First-principles data

We ran PET-OMAD-S (machine-learned potential) on W2MoS9 (Cmmm) and found that its V/N is 27 Å^3/atom.
We ran DFT (PBE) on alpha-quartz silicon(IV) oxide (external pressure of 20 GPa) and found that its V/N is 10 Å^3/atom. As measured, SiO2 (P3121) at ambient pressure has a volume of 12.58 Å³/atom (diffraction).
When AlB3P4 (Imm2) is calculated with DFT-LDA, the V/N is 17 Å^3/atom.
We ran DFT (PBE) on ScInN2 (P4/mmm) (-0.75% uniaxial strain along [001]) and found that its calculated E_gap is 0.4 eV.
We ran PW91 on ZrW2 (Fd-3m, no. 227) and found that its calculated E_gap is 0.0 eV. In experiments on it, the band gap is 0 eV (a metal, no gap).
We ran DFT-LDA on a two-dimensional structure of Si3H (in-plane ε_xx = ε_yy = +1%) and found that its thickness t measured between outermost atomic centres is 9.994 Å, its shortest center-to-vertex distance in the H coordination polyhedron is 1.507 Å and its longest H bond length in the first coordination shell is 1.507 Å.
When NaAgCl2 (P4/mmm, no. 123) is calculated with PET-MAD-S 1.6 (machine-learned potential), the lowest zone-center optical phonon frequency (negative if imaginary) is 54.73 cm^-1.
When B2 HfCo (Pm-3m, no. 221) is calculated with DFT (PBEsol) (remark: not the ground state; doubtful), the B_0 is 166 GPa.
We ran DFT (PBE) on CrB-type calcium monosilicide (external pressure of 8 GPa) and found that its DOS near E_F (about ±0.2 eV) is 0.440 states/eV per atom.
We ran DFT (PBE) on potassium bismuthate (R-3c, no. 167) (remark: without LO-TO splitting) and found that its highest phonon wavenumber at q = 0 (without LO–TO splitting) is 571 cm^-1.
When Sr2ZnWO6 (Fm-3m) is calculated with DFT (PBEsol) (remark: doubtful), the hole effective mass m_h* harmonically averaged over directions is 0.685 m_e.
When Zr3GeO8 (Amm2, no. 38) is calculated with rigid-ion Morse (force field), the lowest zone-center optical phonon frequency (negative if imaginary) is -178.8 cm^-1.